With GGA-PBE, we obtain for BaSeO3 (barium selenite) (No. 198) a mean atomic volume of 20.0 A^3/atom.

With r²SCAN, we obtain for Mn4GeS2 (I4/mmm) an E_f of -0.64 eV atom⁻¹.

Calculations on Ni3V2O8 (nickel orthovanadate) (No. 14) with r²SCAN yield a maximum local magnetic moment of 1.59 μB, a magnetization of 0.00 T and an E(lowest non-FM order) − E(FM) of -28 meV per magnetic atom. Measurements on Ni3V2O8 (Cmce) find an ordered moment of 2.28 μB (single crystal, for Ni, 0.1 K, single-crystal neutron diffraction).

With r²SCAN+rVV10, we obtain for TlFe5Te8 (P2) an E_f of 0.03 eV atom⁻¹.

Calculations on InAuTm (No. 189) with GGA-PBE yield a K0 of 87 GPa.

Calculations on PbAs2O6 (No. 162) with r²SCAN+rVV10 yield a mean atomic volume of 12.6 A^3/atom.

With GGA-PBEsol, we obtain for Fe4ZrP2 (No. 136) (remark: the magnetic order is undecided) a net magnetic moment μ of 0.14 μB per atom.

With r²SCAN, we obtain for YLaP2 (No. 166) a calculated density of 4.74 g/cc and a density of states at the Fermi level of 0.05 per eV per atom.

Calculations on GaAu2Mg2 (No. 164) with r²SCAN yield an E_f of -0.48 eV atom⁻¹.

Calculations on BaSb2O6 (barium metaantimonate) (No. 162) with r²SCAN yield a calculated density of 5.56 g/cc and a cohesive energy per atom of 4.76 eV atom⁻¹.

Calculations on Al4CaNa (No. 216) (compare: mixture) with BEEF-vdW yield a BEEF-vdW formation energy of -0.111 eV atom⁻¹, a standard deviation σ_BEEF of the formation energy E_f of 0.123 eV atom⁻¹, an ensemble spread of the energy of decomposition into competing phases of 78 meV/atom and an ensemble fraction with E < E(competing-phase mixture) of 25 %.

With r²SCAN+rVV10, we obtain for Ni2La2Cl (No. 187) a mean atomic volume of 23.0 A^3/atom.